DFT results

Within PET-OMat-S (machine-learned potential), Si5C3Ge2 in Imm2, orthorhombic (+1% biaxial strain in the (001) plane) is found to have a cell volume per atom of 14.3 A^3/atom.
Within DFT-PBE, LaScAl2O6 in Imm2, orthorhombic (+1% uniaxial strain along [001]) is found to have a cell volume per atom of 10.6 A^3/atom.
Al7Te10 in R32, rhombohedral (-0.5% biaxial strain in the (10-10) plane) was studied in HSE06@PBE, where its calculated minimum direct band gap equals 2.209 eV.
Within DFT-PBEsol, α-rhombohedral B (+1.2% shear strain between [1-100] and [0001]) (remark: doubtful) is found to have an electron effective mass m* of 0.73 m0. In the lab, unstrained B (β-rhombohedral, R-3m) shows an electron mass of 4.5 m_e.
GeCO4 in C2 was studied in DFT-HSE06, where its calculated minimum direct band gap equals 4.524 eV.
Within PET-OMat-S (machine-learned potential), Hg4P in R-3m, rhombohedral (remark: doubtful: it relaxed to a cell whose proportions differ from the given one's by over 8%) is found to have a ΔE_f of 0.35 eV per atom.
Hf5TaN6 in Amm2 (-1.6% biaxial strain in the (001) plane) was studied in DFT-PBE, where its unit-cell edge length a equals 5.372 Å, its lattice parameter b equals 3.068 Å, its c lattice constant equals 16.36 Å, its ρ equals 14.25 g/cm3, its avg. NN distance r_NN equals 2.227 Å and its shortest Hf nearest-neighbour distance equals 2.229 Å.
Within PET-OMAD-S (machine-learned potential), alpha-CdSO4 (-1.5% biaxial strain in the (001) plane) is found to have a softest optical mode frequency at q = 0 (negative if unstable) of 63.52 cm⁻¹.
Within DFT-PBE, ZrReS4 in P-6m2, hexagonal (on the lattice of MoReS4) is found to have an electronic DOS in a window of about ±0.2 eV centered on the Fermi energy of 0.831 states/eV per atom.
TaMo5 in P2/m, monoclinic was studied in PET-MAD-S 1.6 (machine-learned potential) (remark: without LO-TO splitting), where its highest optical phonon frequency at Γ equals 217 cm⁻¹.
H2MnO2 in C2/m, monoclinic was studied in LAK, where its net magnetization equals 0.00 Bohr magnetons per atom.
Ti3Pt2NiGe3 in I-4m2, tetragonal (+1.2% biaxial strain in the (001) plane) was studied in DFT-r2SCAN, where its unit-cell edge length a equals 4.166 Å, its c lattice constant equals 17.48 Å, its ρ equals 8.868 g/cm3, its avg. NN distance r_NN equals 2.522 Å, its shortest Ni nearest-neighbour distance equals 2.483 Å and its longest Ni–neighbour distance in the first coordination sphere equals 2.493 Å.
Ti3AlN in Pm-3m, cubic (at 6 GPa) was studied in PBEsol+U, where its cell volume per atom equals 13.6 A^3/atom.
Cd4MnSe5 in R3m, rhombohedral (at 2 GPa) was studied in revPBE, where its net magnetization equals 0.50 Bohr magnetons per atom.
Within DFT (LDA), ZrSiC2 in P3m1, trigonal (remark: doubtful) is found to have an electron effective mass m* of 0.48 m0.
In2Ga2AsSb3 in Cm, monoclinic (+0.5% biaxial strain in the (001) plane) was studied in DFT-r2SCAN, where its cell volume per atom equals 30.5 A^3/atom.
Within DFT-PBEsol, HfFe2 in Fd-3m, cubic (spins ferromagnetic) is found to have a ΔE_f of -0.37 eV per atom.
LiIrZn2 in Fm-3m, cubic was studied in DFT-PBE, where its electronic DOS in a window of about ±0.2 eV centered on the Fermi energy equals 0.286 states/eV per atom and its average band velocity magnitude at E_F equals 8.798 10⁵ m/s.
Within DFT-r2SCAN, Zn2Hg2Se3Te in Pm (-1.2% uniaxial strain along [100]) is found to have a cell volume per atom of 27.3 A^3/atom.
CuCdSn2O6 in R3, rhombohedral was studied in MACE-MPA-0 (machine-learned potential), where its cell volume per atom equals 12.6 A^3/atom.
CaC2-type SrC2 (+3% uniaxial strain along [110], other dimensions held) was studied in PBEsol+D4 (remark: without LO-TO splitting), where its highest optical phonon frequency at Γ equals 1865 cm⁻¹. In the lab, unstrained SrC2 (I4/mmm) shows a highest zone-centre phonon of 1852 cm⁻¹ (Raman).
Mg3Co5O8 in Pm, monoclinic was studied in DFT-PBEsol (remark: not the ground state), where its maximum local spin moment equals 2.586 μB.
Cu in Fm-3m (at 5 GPa) was studied in GFN1-xTB (tight binding), where its cell volume per atom equals 13.2 A^3/atom. When Cu (Fm-3m) at ambient pressure is measured, the volume is 11.79 Å³/atom (293 K, diffraction).
monoclinic NaOH (+3% uniaxial strain along [010], other dimensions held) was studied in GW (G0W0 from PBE), where its calculated minimum direct band gap equals 5.827 eV.